Computed values

rVV10 gives BFCl2 [Cmcm, orthorhombic] (at 3 gigapascals) an atomic volume of 18 A^3/atom.

r²SCAN+D3(BJ) gives ZrSSe [P3m1] an atomic volume of 24 A^3/atom.

GGA-PBEsol gives LiTiPdAl [F-43m, cubic] an enthalpy of formation of -0.6 eV atom⁻¹.

M05-2X predicts that ordered In0.2Al0.8N [Imm2, orthorhombic] (-3% isotropic strain within the (001) plane) has a calculated band gap of 6.6 eV. Experiment gives In0.2Al0.8N (alloy, P63mc) a band gap of 4.44 eV (film, in the basal plane, 300 K, spectroscopic ellipsometry).